Computed values

Q: What does LDA give for Sn4AgAuCu4 (space group Pm)?
A: The E_f is 0.01 eV per atom.

Task: estimate the GFN1-xTB (tight binding) result for h-BN (space group P63/mmc) (-1.5% uniaxial strain along [1-100]).
Answer: strain energy Es 5.082 meV per atom and uniaxial normal stress (compression negative) -11.87 GPa

Q: What does r2SCAN give for zirconium diphosphide (space group Pnma) (uniaxial strain ∥ [010]: +3%)?
A: The density of states N(E) averaged over approximately EF ± 0.4 eV is 0.149 states/eV per atom, the strain energy Es is 9.718 meV per atom and the uniaxial normal stress (compression negative) is 5.956 GPa.

Q: What does r2SCAN give for ZrPt2NiGe4 (space group Pm) (-2% uniaxial strain along [010])?
A: The density of states N(E) averaged over approximately EF ± 0.2 eV is 0.450 states/eV per atom.

Task: estimate the PBE result for TiSiO4 (space group P21) (on the lattice of SiGeO4) (remark: doubtful).
Answer: hole effective mass (harmonic mean over directions) 2.874 m_e

Task: estimate the PBE result for Mg3Cd3Zn2O8 (space group Pmm2) (+3% biaxial strain in the (001) plane, other dimensions held).
Answer: hole effective mass (harmonic mean over directions) 4.641 m_e, strain energy Es 17.74 meV per atom and average in-plane stress (σxx + σyy)/2 (tensile > 0) 7.998 GPa

Task: estimate the RPBE result for NbHfO4 (space group P21/m) (remark: doubtful: it includes the strain energy of another functional's geometry).
Answer: E_f -2.72 eV per atom

In the lab, CdTe (F-43m) shows a band gap of 1.5 eV (zinc blende).
Q: What does AM05 give for zinc-blende cadmium(II) telluride?
A: The calculated lowest direct bandgap is 0.680 eV.

Q: What does SevenNet-0+D3(BJ) (machine-learned potential) give for MgSiNSb (space group P3m1) (remark: doubtful: it relaxed to a cell whose proportions differ from the given one's by over 8%)?
A: The arithmetic mean of the Voigt and Reuss shear moduli is 16.99 GPa, the VRH Young's modulus is 47.12 GPa, the C11 is 87.42 GPa, the C12 is 51.45 GPa, the C13 is 55.74 GPa and the C33 is 136.7 GPa.

Q: What does revPBE give for SnGeO4 (space group I-4)?
A: The conduction-band effective mass is 0.63 m_e.

Q: What does PBEsol give for AlAg2Pt2As (space group P4mm) ((100) biaxial strain, ε = -1%)?
A: The lattice constant c is 6.311 angstrom, the mass density is 11.67 g/cc, the mean nearest-neighbour (NN) spacing is 2.539 angstrom, the minimum first-shell coordination distance d_min of Pt is 2.519 angstrom, the maximum first-shell Pt–neighbour separation r_max is 3.032 angstrom and the lattice strain Δd/d0 of the (100) planes is 1.599 %.

Task: estimate the GLLB-SC result for GeSi5 (space group Pmma) (uniaxial strain ∥ [010]: -2.4%).
Answer: hole effective mass (harmonic mean over directions) 0.219 m_e

Task: estimate the PBEsol result for Sr2TiMoO6 (space group P4/mmm).
Answer: E_f -2.93 eV per atom

In experiments on unstrained SiO2 (C2221), the volume is 15.08 Å³/atom (diffraction).
Task: estimate the PET-OMAD-S (machine-learned potential) result for orthorhombic tridymite (silicon(IV) oxide) (space group C2221) ((100) biaxial strain, ε = +1%).
Answer: average volume per atom 15.7 Å^3/atom

Task: estimate the PBEsol result for Au5K (space group P6/mmm) (remark: doubtful).
Answer: density of states N(E) averaged over approximately EF ± 0.2 eV 0.238 states/eV per atom

As measured, CsCuBr3 (C2221) has a band gap of 1.8 eV (orthorhombic, face-sharing octahedral dimers, powder, 300 K, diffuse reflectance UV-Vis).
Task: estimate the r2SCAN result for cesium tribromocuprate(II) (space group C2221).
Answer: calculated E_gap 0.34 eV

Task: estimate the RPBE result for GeS (space group R3m) (remark: doubtful: it relaxed to a cell whose proportions differ from the given one's by over 8%; without LO-TO splitting).
Answer: top zone-centre optical mode 224 cm^-1

Q: What does MACE-MPA-0+D3(BJ) (machine-learned potential) give for sodium hexafluoroindate (space group Fm-3m)?
A: The average volume per atom is 15.5 Å^3/atom.

Task: estimate the MACE-MPA-0 (machine-learned potential) result for infinite-layer CuSrO2 (space group P4/mmm).
Answer: E_f -1.85 eV per atom

Q: What does HSE06@PBE give for perovskite potassium trifluoromagnesate (uniaxial strain ∥ [110]: +3%, transverse dimensions constant)?
A: The calculated lowest direct bandgap is 9.531 eV.

Task: estimate the PET-OMat-S (machine-learned potential) result for TiFeNiO5 (space group Amm2).
Answer: average volume per atom 11.4 Å^3/atom

Q: What does PBE give for BaMnSO2 (space group P4/mmm) (on the lattice of SrMnSO2)?
A: The calculated E_gap is 0.00 eV.

Q: What does LAK give for AlInPSb (space group Pmm2) (under +1.5% shear between [010] and [100])?
A: The calculated E_gap is 0.69 eV.

Q: What does r2SCAN give for ZnNiGeO4 (space group Pnma)?
A: The maximum spin magnetic moment on a single atom is 1.690 μ_B.

Task: estimate the PBEsol result for Sn4Cu (space group Ccce) (+3% equibiaxial strain in (010), other strain components zero) (remark: doubtful).
Answer: density of states N(E) averaged over approximately EF ± 0.2 eV 0.522 states/eV per atom

Q: What does GFN1-xTB (tight binding) give for Ti4CN3 (space group Cmmm) ((010) biaxial strain, ε = -0.8%)?
A: The strain energy Es is 1.163 meV per atom and the average in-plane stress (σxx + σyy)/2 (tensile > 0) is -3.305 GPa.

Task: estimate the MACE-MPA-0 (machine-learned potential) result for GaAlBN3 (space group P3m1).
Answer: C44 84.85 GPa, ν_VRH 0.369 and Vickers hardness (empirical model) 8.633 GPa

Task: estimate the PBE result for SnCdW6Se6 (space group P-6).
Answer: average volume per atom 21.7 Å^3/atom

As measured, unstrained InN (P63mc) has a volume of 15.39 Å³/atom (diffraction).
Task: estimate the PET-OMat-S+D3(BJ) (machine-learned potential) result for w-indium mononitride ((0001) biaxial strain, ε = -0.75%).
Answer: average volume per atom 15.6 Å^3/atom

Experimentally, PdMnSb (F-43m) has a volume of 20.16 Å³/atom (diffraction).
Q: What does LDA give for half-Heusler PdMnSb (ferromagnetic order)?
A: The average volume per atom is 18.5 Å^3/atom.

Task: estimate the PBE result for Er3NiGe2 (space group Pnma).
Answer: average volume per atom 21.7 Å^3/atom

Q: What does r2SCAN give for Na3CuI4 (space group P-43m)?
A: The arithmetic mean of the Voigt and Reuss shear moduli is 2.86 GPa, the VRH Young's modulus is 8.10 GPa, the C11 is 18.68 GPa, the C12 is 14.44 GPa and the C44 is 3.50 GPa.